DFT results

| Compound | Space group | System | Functional | Remark | Result | measured |
|---|---|---|---|---|---|---|
| hexagonal close-packed rhodium | - | +2.4% uniaxial deformation along [11-20] | DFT-PBEsol | - | cell volume per atom 13.8 Å^3/atom | unstrained Rh (Fm-3m): volume 13.75 Å³/atom (diffraction) |
| Cs2ScTlCl6 | Fm-3m | -0.8% biaxial strain in the (001) plane | DFT-PBEsol | - | cell volume per atom 32.2 Å^3/atom | - |
| MoSe2 | - | sheet, +0.5% biaxial strain in its plane | DFT-PBEsol | - | ionization potential (IP) 5.38 eV | - |
| rhombohedral Pb4 Se5 Sn1 | R-3m | (0001) biaxial strain, ε = +0.5% | DFT-PBEsol | - | E_strained − E_unstrained 0.304 meV/atom; avg. in-plane stress (+ = tension) 0.367 GPa | - |
| AlF3 | Pm-3m | -0.75% biaxial strain in the (111) plane | DFT-PBEsol | - | length of lattice vector a 3.598 Å; D_calc 2.993 g cm⁻³; average nearest-neighbor distance 1.799 Å; shortest bond length from Al to its first coordination sphere 1.799 Å; longest Al bond length in the first coordination shell 1.799 Å; out-of-plane strain normal to (111) 0.705 % | unstrained AlF3 (trigonal, R-3c): density 3.1 g/cm³ |
| tetragonal Fe1 Mn1 Ni6 | P4/mmm | - | SevenNet-l3i5 (machine-learned potential) | - | cell volume per atom 11.1 Å^3/atom | - |
| RuPd2NiGe2 | P-4m2 | +0.5% biaxial strain in the (001) plane | DFT-r2SCAN | - | cell volume per atom 14.5 Å^3/atom | - |
| tetragonal Ce2 Ga1 O6 Sc1 | P4/mmm | pressure: 10 GPa | MACE-MPA-0 (machine-learned potential) | - | cell volume per atom 11.9 Å^3/atom | - |
| trigonal C3 Nb1 Ta1 Ti1 | P-3m1 | P-3m1 configuration, 33% heteroatomic pairs | DFT-PBE | doubtful: it includes the strain energy of another functional's geometry | total-energy difference E − E(ordered P3m1) 0.340 meV/atom | - |
| monoclinic S6 Se2 Sn3 V1 | P2/m | +1.6% equibiaxial strain in (001), other strain components zero | PBE+D3(BJ) | - | average nearest-neighbor distance 2.537 Å; shortest bond length from V to its first coordination sphere 2.436 Å; longest V bond length in the first coordination shell 2.508 Å | - |
| cubic Mg3 Ni1 O4 | Pm-3m | - | DFT-r2SCAN | - | effective mass of electrons 1.43 mₑ | - |
| tetragonal B1 Cl1 N2 Sn1 | I-4m2 | - | DFT-PBEsol | doubtful: the cell is unstable against strain in DFT | C11 119.5 GPa; C12 140.2 GPa; C13 86.89 GPa; C33 286.9 GPa; C44 29.47 GPa | - |
| NbSiC2 | P-4m2 | - | optB88-vdW | - | density of states N(E) averaged over approximately E_F ± 0.2 eV 0.703 states/eV per atom; mean magnitude of the group velocity on the Fermi surface 3.263 10⁵ m/s | - |
| HfZrNb2O8 | Pm | - | DFT-PBEsol | - | formation energy from the elements -3.04 eV per atom | - |
| hcp iron | - | - | DFT-PBE | - | density of states N(E) averaged over approximately E_F ± 0.2 eV 1.260 states/eV per atom; mean magnitude of the group velocity on the Fermi surface 3.600 10⁵ m/s; Hill shear modulus 188.1 GPa; isotropic Young's modulus in the Voigt–Reuss–Hill (VRH) scheme 464.4 GPa; C11 544.9 GPa; C12 173.3 GPa | Fe (α bcc, Im-3m): shear modulus 82 GPa; Fe (α, Im-3m): Young's modulus 210 GPa (293 K) |
| trigonal Hf1 Re1 S2 Se2 | P3m1 | fixed MoReS2Se2 cell | PBE+D3(BJ) | - | electronic DOS g(E_F) 0.818 states/eV per atom | - |
| trigonal C1 Ge1 Si4 | P3m1 | - | GFN1-xTB (tight binding) | - | minimum optical phonon frequency ω_min at the Γ point (imaginary modes negative) 74.53 cm^-1 | - |
| rhombohedral Ba2 Mn1 O6 Se1 | R-3m | - | DFT-r2SCAN | - | magnetic moment 0.00 Bohr magnetons per atom | - |
| tetragonal Cd1 Pb1 S1 Se1 | P4/mmm | - | MACE-MPA-0 (machine-learned potential) | - | minimum optical phonon frequency ω_min at the Γ point (imaginary modes negative) -67.77 cm^-1 | - |
| trigonal C5 Si4 Ta1 | P3m1 | (0001) biaxial strain, ε = +1.5% | DFT-r2SCAN | - | length of lattice vector a 3.185 Å; c 13.00 Å; D_calc 5.137 g cm⁻³; average nearest-neighbor distance 1.923 Å; shortest bond length from Ta to its first coordination sphere 2.040 Å; longest Ta bond length in the first coordination shell 2.156 Å | - |
| spinel V3O4 | - | (001) biaxial strain, ε = -2.4% | MS2 | - | magnetic moment 1.00 Bohr magnetons per atom | - |
| monoclinic F3 Ga4 N3 | C2 | fixed Al4N3F3 cell | DFT-PBEsol | - | average nearest-neighbor distance 1.891 Å; first-shell ⟨d⟩ at the Ga site 1.972 Å | - |
| monoclinic O9 Pb3 Ti2 Zr1 | Pm | - | PBE+U | - | calculated band gap 2.46 eV | - |
| rhombohedral Ga1 Lu2 Pt8 Sb1 | R3m | pressure: 10 GPa | DFT-PBEsol | doubtful: the average over energy may be far from the value at the Fermi level itself, and can even change the other way | density of states N(E) averaged over approximately E_F ± 0.4 eV 0.432 states/eV per atom | - |